Simulation summary

- rhombohedral K2La2USe5 (R-3m, rhombohedral): r2SCAN meta-GGA (remark: the magnetic order is undecided) site magnetic moment (max.) 2.68 μB, μ0M 0.11 T, Fermi-level spin polarization magnitude 19 %, energy gain of the FM state over the most stable alternative spin configuration 0.0 meV per magnetic atom
- rhombohedral manganic oxide (R-3, rhombohedral): DFT (PBE) site magnetic moment (max.) 3.67 μB, μ0M 0.00 T, energy gain of the FM state over the most stable alternative spin configuration -154.4 meV per magnetic atom [measured: Mn2O3 (Pbca): ordered moment 3.1 μB (for Mn, 2 K, neutron powder diffraction)]
- rhombohedral MnSi(BO3)2 (R-3, rhombohedral): r2SCAN+U site magnetic moment (max.) 4.35 μB, μ0M 0.00 T
- rhombohedral diiron nickel tetraoxide (R3m, rhombohedral): r2SCAN+U site magnetic moment (max.) 3.96 μB, μ0M 0.79 T, energy gain of the FM state over the most stable alternative spin configuration -130.8 meV per magnetic atom [measured: NiFe2O4 (inverse spinel, Fd-3m): ordered moment 4.73 μB (for Fe, octahedral B site, neutron diffraction); NiFe2O4 (spinel, Fd-3m): saturation magnetisation 0.339 T (298 K)]